Computed values

orthorhombic BO [#71] | r2SCAN | highest vibration at Γ, without the longitudinal shift 1349 cm⁻¹ | scattering efficiency of the strongest Raman line above 50 cm⁻¹ 56.0 10⁻⁹ per cm and steradian | share of the strongest Raman line in the spectrum's area 40 % | scattering efficiency of all the Raman lines above 50 cm⁻¹, longitudinal ones aside 141.1 10⁻⁹ per cm and steradian
rhombohedral KGaAl6 [#166] | r2SCAN | magnetic moment 0.00 μB/atom
hexagonal FeF3 [#182] | r²SCAN+U | largest atomic moment 4.08 μB | magnetisation 0.00 T | lead of parallel spins over the best other order -119 meV per magnetic atom [observed: FeF3 (Fd-3m): ordered moment 3.32 μB (for Fe, by neutron scattering); FeF3 (R-3c): saturation magnetisation 0.004 T (300 K, weak net moment of antiferromagnet)]
hexagonal Ba2PtIn2As3 [#187] | r²SCAN+rVV10 | shear modulus 30 GPa | Young's modulus 77 GPa
monoclinic Sr2PbNbO6 [#14], wavelength: 633, thickness: 10 | r2SCAN | redness a* -13 | yellowness b* 0.0 | chroma C* 13 | share of sunlight that a flat surface absorbs 76 % | transmittance of daylight through a film 10 nm thick 73 % | width of the hyperbolic range of photon energy 0.00 eV
NbZn2Ga [Cmcm], (041) surface | r2SCAN | work function 4.42 eV
tetragonal AgGaGeSe4 [#82] | r²SCAN+rVV10 | formation energy -0.40 eV/atom
Al3Si2 [Pmma], (013) surface | PBEsol | work function 4.44 eV
tetragonal Mg2ZnF6 [#136] | r2SCAN | volume 11.1 Å³/atom
rhombohedral Sr2Bi2ZnTi3O12 [#146] | r2SCAN | shear modulus 56 GPa | Young's modulus 144 GPa
RbCuGeS3 [P4cc] | HSE06 | volume 27.0 Å³/atom
cubic LaMg3 [#225], (321)-oriented surface | r2SCAN (remark: perhaps lowered by a distortion) | surface energy 0.96 J/m2
triclinic La8LuSc5Al2O24 [#2] | HSE06 | theoretical band gap with spin-orbit coupling 5.83 eV
orthorhombic CsSi3As3 [#31] | r²SCAN+rVV10 | formation energy -0.32 eV/atom
triclinic BaGe2Te5 [#1] | G0W0 with spin-orbit coupling | theoretical band gap 0.94 eV
Co5In11 [P2/m], (110) surface | r2SCAN | surface energy 0.80 J/m2